DFT results

Compound; Space group; System; observed; Method; Remark; Result
LaKF4; #123; -; -; DFT (r2SCAN); -; atomic volume 17 Å^3/atom
BaFeSb2O6; #146; -; -; vdW-DF-C09; doubtful: it relaxed to a cell whose proportions differ from the given one's by over 8%; atomic volume 15 Å^3/atom
Ni6Pd2Sn3Sb; #25; -; -; r2SCAN+rVV10; -; density of electronic states g(E) within roughly 0.4 eV on either side of the Fermi level 0.610 states/eV per atom
Ir2Ga2Sn; #164; -; -; PET-OMat-S (machine-learned potential); -; atomic volume 18 Å^3/atom
Rb3SbSeTe3; R3m; -; -; DFT-LDA; -; harmonic average of the effective mass of holes over crystal directions 0.950 m_e
Ru7Pb3; #12; -; -; DFT (r2SCAN); -; atomic volume 16 Å^3/atom
ordered Al0.6In0.4N; #71; -; -; DFT (PBEsol); without LO-TO splitting; ω_max(Γ) 717 cm^-1
ordered Mg0.2Hg0.8S; #156; -; -; DFT (PBEsol); -; atomic volume 25 Å^3/atom
MgScPdNi; #216; -; -; hybrid DFT (HSE06); -; "density of electronic states g(E) within roughly 0.2 eV on either side of the Fermi level 0.461 states/eV per atom; mean Fermi velocity ⟨vF⟩ 7.561 10⁵ m/s"
BiFe2F9; P321; on the lattice of BiCo2F9; -; DFT (r2SCAN); -; net spin moment 0.8 μB/atom
FeN; #139; -; FeN (F-43m): volume 9.99 Å³/atom (diffraction); PET-OMat-S (machine-learned potential); -; atomic volume 8 Å^3/atom
Zr2CoGe; #11; -; -; DFT (PBEsol); -; atomic volume 17 Å^3/atom
TaWV2C4; #12; -; -; DFT-LDA; doubtful: it includes the strain energy of another functional's geometry; E_f -0.4 eV atom⁻¹
Nb2MoO8; #12; -; -; hybrid DFT (HSE06); -; calculated min. direct gap 1.630 eV
chalcopyrite ZnSiP2; -; biaxially strained by -2.4% in the (110) plane, cell otherwise fixed; unstrained ZnSiP2 (chalcopyrite, I-42d): smallest direct gap 2.98 eV (A transition, pseudodirect material); evGW0@r2SCAN; -; calculated min. direct gap 1.801 eV
InAsS2; R-3m; -; -; MACE-MPA-0 (machine-learned potential); -; K0 65 GPa